Calculated properties

Formula  Space group  Case  Method  Remark  Result  lab value
Al2AsSb  Fdd2  -  PBEsol  -  average volume per atom 25.9 Å^3/atom  -
AsP  C2/m, #12  -  HSE06+D3(BJ)  -  computed band gap E_g 0.00 eV  AsP (alloy, Cmce): band gap = 0.23 eV (FTIR absorption)
Re3SnS4Te4  R3m  Se substituting for Te (next to 2 Re and 1 Sn), 1 in 16  rev-vdW-DF2  -  density of states within about 0.4 eV of the Fermi energy 0.412 states/eV per atom  -
YRhZn4  F-43m, #216  Hf_Y, 1 of 4 replaced  HSE06  doubtful: it includes the strain energy of another functional's geometry  substitution energy E_sub 1.23 eV  -